Calculated properties

When ZnTe (F-43m) (+4.5% shear strain between [001] and [110]) is calculated with PBEsol+U (remark: without LO-TO splitting), the highest-frequency Γ mode without LO–TO splitting is 185 cm^-1. In the lab, unstrained ZnTe (zinc blende, F-43m) shows a highest zone-centre phonon of 177 cm⁻¹ (single crystal, 300 K, off-resonance Raman).
We ran DFT-LDA on thallium(I) hexafluorophosphate (R-3m) (remark: without LO-TO splitting) and found that its highest-frequency Γ mode without LO–TO splitting is 795 cm^-1.
We ran SevenNet-l3i5 (machine-learned potential) on ZrMo3CN3 (P3m1) (remark: without LO-TO splitting) and found that its highest-frequency Γ mode without LO–TO splitting is 603 cm^-1.
We ran HSEsol on orthorhombic VIr (-1% uniaxial strain along [100]) (remark: without LO-TO splitting) and found that its highest-frequency Γ mode without LO–TO splitting is 407 cm^-1.
We ran rVV10 on Mo2S2SeTe (Cm) (+1% biaxial strain in the (100) plane) (remark: without LO-TO splitting) and found that its highest-frequency Γ mode without LO–TO splitting is 398 cm^-1.
We ran EAM (force field) on L12 Ni3Fe (Pm-3m) (-1.2% biaxial strain in the (001) plane) (remark: without LO-TO splitting) and found that its highest-frequency Γ mode without LO–TO splitting is 319 cm^-1.
We ran HSE06 hybrid DFT on Ta2N (P-31m) (remark: without LO-TO splitting) and found that its highest-frequency Γ mode without LO–TO splitting is 633 cm^-1.
When Ti3Mo2Pd (P4/mmm) is calculated with PET-MAD-S 1.6 (machine-learned potential) (remark: without LO-TO splitting), the highest-frequency Γ mode without LO–TO splitting is 286 cm^-1.
When H4SnAs2F2 (C2/m) is calculated with rVV10 (remark: without LO-TO splitting), the highest-frequency Γ mode without LO–TO splitting is 2182 cm^-1.
When Ti4BN3 (R-3m) is calculated with PET-OMAD-S (machine-learned potential) (remark: without LO-TO splitting), the highest-frequency Γ mode without LO–TO splitting is 693 cm^-1.
We ran r2SCAN meta-GGA on chalcopyrite zinc silicon phosphide (I-42d) (remark: without LO-TO splitting) and found that its highest-frequency Γ mode without LO–TO splitting is 487 cm^-1. Experiment gives ZnSiP2 (I-42d) a highest zone-centre phonon of 494 cm⁻¹ (optical phonon spectroscopy).
We ran rVV10 on copper(II) selenite (P-1) (at 6 GPa) (remark: not the ground state; without LO-TO splitting) and found that its highest-frequency Γ mode without LO–TO splitting is 734 cm^-1.
When Hg3ZnSe4 (Amm2) (at 2 GPa) is calculated with Stillinger-Weber (force field) (remark: without LO-TO splitting), the highest-frequency Γ mode without LO–TO splitting is 309 cm^-1.
We ran SevenNet-0 (machine-learned potential) on Co2Zn2Ge (P-3m1) (remark: without LO-TO splitting) and found that its highest-frequency Γ mode without LO–TO splitting is 246 cm^-1.
When Cd3ZnSTe3 (P3m1) is calculated with r2SCAN meta-GGA (remark: without LO-TO splitting), the highest-frequency Γ mode without LO–TO splitting is 270 cm^-1.
We ran HSE06 hybrid DFT on Mn2InAl (P4/mmm) (on the lattice of Mn2InGa) (remark: doubtful; without LO-TO splitting) and found that its highest-frequency Γ mode without LO–TO splitting is 240 cm^-1.
When CaTiPt2Sn (I-4m2) is calculated with PET-OMat-S (machine-learned potential) (remark: without LO-TO splitting), the highest-frequency Γ mode without LO–TO splitting is 225 cm^-1.
We ran r2SCAN meta-GGA on Pb4Se3Te (Pmmm) (remark: without LO-TO splitting) and found that its highest-frequency Γ mode without LO–TO splitting is 131 cm^-1.
When CsAu2F3 (Immm) is calculated with r2SCAN meta-GGA (remark: without LO-TO splitting), the highest-frequency Γ mode without LO–TO splitting is 506 cm^-1.
We ran DFT (PBEsol) on silver aluminium selenide (P3m1) (on the lattice of AgAlS2) (remark: without LO-TO splitting) and found that its highest-frequency Γ mode without LO–TO splitting is 429 cm^-1.
We ran r2SCAN meta-GGA on GaAl2N2Sb (P21) (remark: without LO-TO splitting) and found that its highest-frequency Γ mode without LO–TO splitting is 659 cm^-1.
When Cu3Au-type Ni3Sn (+0.8% uniaxial strain along [001]) is calculated with HISS (remark: without LO-TO splitting), the highest-frequency Γ mode without LO–TO splitting is 264 cm^-1.
When AlB2N2P (I-4m2) (at 10 GPa) is calculated with r2SCAN meta-GGA (remark: without LO-TO splitting), the highest-frequency Γ mode without LO–TO splitting is 993 cm^-1.
We ran SevenNet-l3i5 (machine-learned potential) on KRbNaBiF6 (F-43m) (remark: without LO-TO splitting) and found that its highest-frequency Γ mode without LO–TO splitting is 459 cm^-1.